First-principles data

Q: What does GW (G0W0 from r²SCAN) give for tetragonal ZnGa<sub>2</sub>Se<sub>4</sub> (space group #111)?
A: The calculated band gap is 2.49 eV.
Measurements on ZnGa2Se4 (phase not stated) find a band gap of 2.2 eV (298 K, approximate; structure uncertain).

Q: What does SOGGA give for trigonal Sn<sub>2</sub>Sc<sub>2</sub>Se<sub>5</sub> (space group #164)?
A: The density of states within about 0.2 eV of the Fermi level is 0.084 states/eV per atom.

Q: What does Stillinger-Weber (force field) give for trigonal Hg<sub>2</sub>Zn<sub>4</sub>SeTe<sub>5</sub> (space group #156)?
A: The elastic constant C44 is 17.15 GPa, the Poisson's ratio (Hill average) is 0.333, the longitudinal speed of sound in a polycrystal is 3.394 km/s, the transverse speed of sound in a polycrystal is 1.700 km/s and the elastic Debye temperature is 184.5 K.

Q: What does GGA-PBEsol give for tetragonal Zr<sub>2</sub>VSi<sub>2</sub> (space group #127) (at the lattice parameters of Nb<sub>2</sub>VSi<sub>2</sub>)?
A: The calculated band gap is 0.00 eV.

Task: estimate the LDA result for LaAlGa2 (space group P-3m1).
Answer: calculated band gap 0.00 eV

Task: estimate the PET-MAD-S 1.6 (machine-learned potential) result for beta-Lu<sub>2</sub>Si<sub>2</sub>O<sub>7</sub>.
Answer: volume 12.5 Å³ per atom
In experiments on Lu2Si2O7 (C2/m), the volume is 12.51 Å³/atom (293 K, diffraction).

Q: What does HSE give for tetragonal WRh (space group #129)?
A: The volume is 14.7 Å³ per atom.

Q: What does PET-OMAD-S (machine-learned potential) give for orthorhombic Sn<sub>2</sub>GeSi<sub>7</sub> (space group #44)?
A: The volume is 22.8 Å³ per atom.

Q: What does HSE give for orthorhombic PtBiTe (space group #31)?
A: The calculated band gap is 0.00 eV.
Experimentally, PtBiTe (pyrite type) has a band gap of 0 eV (a metal, no gap).

Q: What does LDA give for tetragonal Sc<sub>2</sub>Te (space group #139) (-3% isotropic strain within the (001) plane)?
A: The volume is 20.4 Å³ per atom.

Task: estimate the r²SCAN result for rock-salt MgSe (space group Fm-3m).
Answer: density 4.205 g/cm³, mean distance to the nearest neighbour 2.732 Å, lattice constant a 5.464 Å and shortest distance from Mg to another atom 2.732 Å
As measured, it has a density of 4.2 g/cm³ (rock salt) and a = 5.451 Å (NaCl type).

Q: What does TPSSh give for BaSr2CaSe4 (space group Cmmm) (+1.5% biaxial strain in the (010) plane)?
A: The calculated smallest direct gap is 2.775 eV.

Q: What does MACE-MPA-0 (machine-learned potential) give for TaNbW2Mo8 (space group P-1) (-1.2% biaxial strain in the (100) plane)?
A: The lowest optical phonon at the zone centre (negative if imaginary) is 128.6 cm⁻¹.

Q: What does DD-r²SCANH give for trigonal LaHfSbO<sub>6</sub> (space group #149)?
A: The calculated band gap is 6.38 eV.

Task: estimate the WC result for LiYPdGe (space group F-43m).
Answer: hole mass (harmonic mean over directions) 0.242 m_e

Q: What does r²SCAN+rVV10 give for TaHfS3Se (space group P3m1)?
A: The volume is 21.5 Å³ per atom.

Task: estimate the GGA-PBEsol result for WNb2Mo3 (space group Cmmm).
Answer: longitudinal speed of sound in a polycrystal 5.885 km/s, transverse speed of sound in a polycrystal 3.054 km/s and elastic Debye temperature 403.6 K

Task: estimate the PET-OMAD-S (machine-learned potential) result for tetragonal CuInTe<sub>2</sub> (space group #122) (uniaxial [100] strain of -3%).
Answer: volume 29.6 Å³ per atom
Experimentally, unstrained CuInTe2 (I-42d) has a volume of 29.33 Å³/atom (diffraction).

Q: What does BLYP give for SrAu2As2 (space group I4/mmm) (on the lattice of SrPd2As2)?
A: The density of states within about 0.2 eV of the Fermi level is 0.369 states/eV per atom.

Task: estimate the r²SCAN result for cubic Pd<sub>2</sub>AgZn (space group #225) (at 4 gigapascals).
Answer: lowest optical phonon at the zone centre (negative if imaginary) 149.4 cm⁻¹

Q: What does GGA-PBEsol give for tetragonal Pd<sub>4</sub>Se (space group #114) (-2% isotropic strain within the (001) plane) (remark: without LO-TO splitting)?
A: The highest zone-center phonon is 239 cm⁻¹.

Task: estimate the r²SCAN result for monoclinic Cs<sub>3</sub>RbAu<sub>2</sub>P<sub>2</sub> (space group #6) (-1.5% isotropic strain within the (001) plane).
Answer: calculated band gap 0.88 eV

Task: estimate the r²SCAN+rVV10 result for trigonal Ti<sub>6</sub>N (space group #162).
Answer: density of states within about 0.2 eV of the Fermi level 0.728 states/eV per atom

Task: estimate the GGA-PBEsol result for cubic InNiSb (space group #216).
Answer: volume 19.7 Å³ per atom

Task: estimate the r²SCAN result for hexagonal BaAlBO<sub>3</sub>F<sub>2</sub> (space group #176) (remark: doubtful).
Answer: lattice thermal conductivity across the c axis at 300 K 3.012 W/(m K)

Q: What does r²SCAN give for orthorhombic Ta<sub>2</sub>SiC (space group #71)?
A: The formation energy is -0.20 eV per atom.

Task: estimate the r²SCAN result for hexagonal Hf<sub>2</sub>Al (space group #194).
Answer: resistivity times mean free path, ρλ (along c) 11.12 10⁻¹⁶ Ω m²

Q: What does PET-OMat-S (machine-learned potential) give for trigonal BaMgPd<sub>2</sub>Zn<sub>2</sub> (space group #164) (-0.5% isotropic strain within the (11-20) plane)?
A: The volume is 22.0 Å³ per atom.

Q: What does r²SCAN+D3(BJ)-ATM give for Mg2ScWS6 (space group R3)?
A: The volume is 19.5 Å³ per atom.

Task: estimate the LDA (VWN) result for monoclinic Nb<sub>5</sub>Ir (space group #10).
Answer: calculated band gap 0.00 eV

Q: What does LDA give for BiP3S6 (space group P21/m)?
A: The electron effective mass is 0.37 electron masses.

Task: estimate the r²SCAN result for monoclinic GaAlP<sub>2</sub> (space group #10).
Answer: lattice constant a 6.674 Å, lattice constant b 3.855 Å, lattice constant c 6.834 Å, density 3.169 g/cm³, mean distance to the nearest neighbour 2.300 Å and β of the conventional cell 109.0 °